Calculated properties

crystal, space group, system, experiment, theory, remark, computed smallest valence-to-conduction band gap at the same k-point [eV]
zincblende BP, F4̄3m, -, "BP (F-43m): smallest direct gap 4.25 eV (film, photo- and electroreflectance)", HSE06 hybrid DFT, -, 4.383
ordered Mg₀.₅Hg₀.₅Se, P4̄m2, -, -, PBEsol0, -, 2.104
SnSi5C6, P3m1, at 6 GPa, -, DFT (PBE), -, 2.332
LiF, Fm-3m, -, band gap 13.6 eV (direct), GW (G0W0@PBE), -, 13.25
LaLuAl₂O₆, P4/nbm, -, -, HSE06@PBE, -, 5.263
GaSe, -, 2D form, -, HSE06 hybrid DFT, -, 3.225
zincblende AlAs, -, -, smallest direct gap 3.0 eV (300 K), HSE06 hybrid DFT, -, 2.897
GaAl₂As₃, P3m1, biaxially strained by +2% in the (112̄0) plane, -, GLLB-SC, -, 1.496
ordered Sc₀.₅Al₀.₅N, R3̄m, biaxially strained by +3.6% in the (101̄0) plane, -, HSE06+D3(BJ), -, 2.517
ZnIn₂Se₄, I4̄, biaxially strained by +0.75% in the (001) plane, "unstrained ZnIn2Se4 (thiogallate, I-4): smallest direct gap 1.82 eV (300 K, optical)", optB88-vdW, -, 0.991
Zn2GeSiN4, Pc, +1% biaxial strain in the (100) plane, -, DFT (PBE), -, 2.424
BiNbS₂Se₂, -, "2D form, both in-plane lattice constants changed by +3%", -, HSE06@PBE, -, 1.320
ScSbSeTe₂, P2₁/m, "-4.5% biaxial strain in (001), no Poisson relaxation", -, HSE06 hybrid DFT, -, 1.266
ordered In₀.₂₅Ga₀.₂₅Al₀.₅Sb, P4̄m2, -, -, HSE06 hybrid DFT, -, 0.977
Pb5STe4, I4/mmm, at 1.5 GPa, -, HSEsol, -, 0.708
27R-SiC, -, biaxially strained by +1.2% in the (0001) plane, "unstrained SiC (3C, F-43m): smallest direct gap 6.0 eV (298 K)", DFT (PBEsol), -, 3.052
InGaS2, P-6m2, "+3% uniaxial strain along [0001], other dimensions held", -, r²SCAN+D3(BJ), -, 1.617
ordered Zr₀.₅Hf₀.₅O₂, Cmmm, in the unit cell of ZrTiO₄, -, DFT (PBEsol), -, 3.608
Li₈SiO₆, P6₃cm, -, -, PBE+U, -, 5.008
In₃As₂Sb, P3m1, -, -, B3LYP, "doubtful: the run may have ended in a false, metastable or unconverged electronic or spin state", 0.407
3R-MoS2, R3m, at 4 GPa, -, TPSS, -, 1.862
B₂NP, P3m1, -, -, HSEsol, -, 1.900
InAl₅Sb₆, P31m, biaxially strained by -1.2% in the (101̄0) plane, -, GLLB-SC, -, 1.409
AlBN₂, R3m, under an applied pressure of 5 GPa, -, GW (G0W0@PBE), -, 5.500